Simulation summary

formula	symmetry	functional	formation energy from the elements [eV per atom]	experimental value
MgCu2-type ZrFe2	-	B3LYP	-0.14	formation enthalpy = -75 kJ/mol
Tl3VS4 (thallium vanadium sulfide)	I-43m, cubic	HSE06+D3	-0.62	-
wurtzite GaN	P63mc, hexagonal	r2SCAN-L	-0.57	formation enthalpy = -160 kJ/mol
spinel Na2MoO4	-	RPBE	-1.99	formation enthalpy = -1466 kJ/mol (298 K)
half-Heusler HoNiSb	-	PBE+D3	-0.94	-
A15 Nb3Al	Pm-3n	r2SCAN0	-0.29	formation enthalpy = -77 kJ/mol (powder, 298 K, Knudsen effusion vapour pressure)
cubic La2O3	Ia-3, cubic	B3LYP	-3.75	La2O3 (A-type (hexagonal), P-3m1): formation enthalpy = -1793 kJ/mol, or -3.717 eV/atom (298.15 K, combustion calorimetry)
FeB-type YNi	Pnma, orthorhombic	PBEsol	-0.43	-
2H-WSe2	P63/mmc	BEEF-vdW	-0.50	formation enthalpy = -185.3 kJ/mol, or -0.6402 eV/atom (298 K)
vulcanite CuTe	-	PBE+D3	-0.01	formation enthalpy = -23.5 kJ/mol (give or take 0.016, at 298 K, from the electromotive force of cells)
OsTe2	Pa-3	SCAN	-0.14	-
weissbergite (TlSbS2)	P-1, triclinic	r²SCAN	-0.42	-
TiBr4	Pa-3	MS2	-1.23	formation enthalpy = -616.5 kJ/mol (powder, 298.15 K, calorimetry of the direct reaction of titanium with bromine)
tetragonal PtS	-	r2SCAN+rVV10	-0.52	formation enthalpy = -83.1 kJ/mol (cooperite (B17), 298 K)
Hf3Ge2 (hafnium germanide)	P4/mbm, tetragonal	HSE06, corrected for spin-orbit coupling	-0.78	-
Heusler Ni2HfGa	-	MACE-MPA-0 (a learned potential that was trained on PBE), at its own relaxed structure and not DFT's	-0.56	-
tetragonal TlS	I4/mcm, tetragonal	vdW-DF-cx	-0.24	formation enthalpy = -52.72 kJ/mol (298 K)
cubic CrN	-	B3LYP	-0.75	formation enthalpy = -29.8 kcal/mol (298 K)
ScAu2	I4/mmm	PBE+D3	-0.85	formation enthalpy = -250.2 kJ/mol, or -0.8644 eV/atom (high-temperature direct synthesis calorimetry)
UAs2 (uranium arsenide)	P4/nmm, tetragonal	HSE06, corrected for spin-orbit coupling	-1.09	formation enthalpy = -252 kJ/mol, or -0.8706 eV/atom (298 K)
LaOs4Sb12	Im-3	r2SCAN+rVV10, corrected for spin-orbit coupling	-0.26	-
V4O7	P-1	SCAN	-2.71	formation enthalpy = -2663.6 kJ/mol (298 K)
Cs2SnP2Se6	P21/c, monoclinic	vdW-DF-cx	-0.60	-
AlB2-type MgB2	-	PET-OMat (a learned potential that was trained on PBE), at its own relaxed structure and not DFT's	-0.12	formation enthalpy = -51.5 kJ/mol (calorimetry)
Th2S3 (thorium sulfide)	Pnma, orthorhombic	PBEsol	-2.04	formation enthalpy = -262 kcal/mol (298 K)
L10 MnPt	-	r2SCAN, corrected for spin-orbit coupling	-0.74	-
orthorhombic Ag2SO4	Fddd	r2SCAN0	-1.07	formation enthalpy = -715 kJ/mol (orthorhombic, 298 K)
ZnS2 (zinc sulfide)	Pa-3, cubic	optB88-vdW	-0.47	-
Bi3O4Cl	C2/c, monoclinic	PBE+D3	-1.31	-
CuAlTe2	I-42d	HSE06, corrected for spin-orbit coupling	-0.50	-
Mg2Si	Fm-3m	PBE	-0.15	formation enthalpy = -63.59 kJ/mol (cubic)
intermetallic BaSn5	P6/mmm, hexagonal	PBEsol	-0.36	-